Calculated properties

Compound, Symmetry, Case, Method, Remark, Atomic volume [Å³ per atom], measured
hexagonal AlAuV, "P63/mmc, hexagonal", -, HSE12, not the ground state, 16.1, -
rhombohedral ordered Hg0.8Zn0.2Se0.4Te0.6, "R3m, rhombohedral", -, Stillinger-Weber (force field), -, 30.1, -
tetragonal MgRuSc2, "P4/mmm, tetragonal", at a pressure of 1.5 GPa, PET-OMat-S (machine-learned potential), -, 20.0, -
tetragonal In4Ag2Sc, "P4/mmm, tetragonal", -, r2SCAN+rVV10, -, 21.7, -
tetragonal AlCo3Ti2, "P4/mmm, tetragonal", -, PET-OMat-S (machine-learned potential), -, 12.8, -
W3Te4S2, P1, -, optB88-vdW, -, 24.5, -
rutile-type iridium(IV) oxide, -, -1% uniaxial strain parallel to [100], HISS, -, 10.3, unstrained IrO2 (P42/mnm): volume 10.68 Å³/atom (diffraction)
triclinic NiRuWNb, "P-1, triclinic", -, PBEsol, -, 14.1, -
Zn3STe2, P63mc, -, Stillinger-Weber (force field), -, 25.5, -
rhombohedral W2C (tungsten hemicarbide), "R-3m, rhombohedral", -, r2SCAN, -, 12.4, -
tetragonal ordered Sr0.5Ca0.5S3, "P-4, tetragonal", -, r2SCAN, -, 21.5, -
tetragonal Ni3Fe, "I4/mmm, tetragonal", -, SevenNet-l3i5 (machine-learned potential), -, 11.0, Ni3Fe (Pm-3m): volume 11.14 Å³/atom (diffraction)